Crystal; Space group; Functional; Remark; Highest phonon wavenumber at q = 0 (without LO–TO splitting) [cm⁻¹]; observed
triclinic Ca1 Fe2 O14 P4; No. 2; r2SCAN+U; without LO-TO splitting; 1255; -
cascandite (CaScSi3O8(OH)); -; r2SCAN; without LO-TO splitting; 2937; -
tetragonal Mn3Ge; I4/mmm; r2SCAN; without LO-TO splitting; 277; -
Cs3Nb2Br9; P63/mmc; r2SCAN+rVV10; without LO-TO splitting; 284; -
KAu(NO3)4; P21/c; r2SCAN; without LO-TO splitting; 1613; -
HgZn2Te3; Cc; r2SCAN+rVV10; without LO-TO splitting; 186; -
paracelsian (barium aluminum silicate); -; r2SCAN; without LO-TO splitting; 1092; -
rhombohedral Ge1 Mg1 O6 Y2; No. 148; r2SCAN; without LO-TO splitting; 735; -
monoclinic bismuth sulphate; No. 15; r2SCAN; without LO-TO splitting; 1200; -
half-Heusler HfPdSn; -; r2SCAN; without LO-TO splitting; 189; -
orthorhombic H1 Na1 O4 Si1 Zn1; No. 19; r2SCAN; without LO-TO splitting; 2894; -
MgV2O6; Amm2; r2SCAN; without LO-TO splitting; 1076; MgV2O6 (C2/m): highest zone-centre phonon 925 cm⁻¹ (powder, Raman)
trigonal caesium tellurite; No. 150; r2SCAN+rVV10; without LO-TO splitting; 767; -
orthorhombic Fe4 Se3 Te1; No. 38; r2SCAN+rVV10; without LO-TO splitting; 272; -
Li2CrF6; P21/c; r2SCAN+U; without LO-TO splitting; 711; -
Sm4O4Se3; Amm2; r2SCAN; without LO-TO splitting; 514; -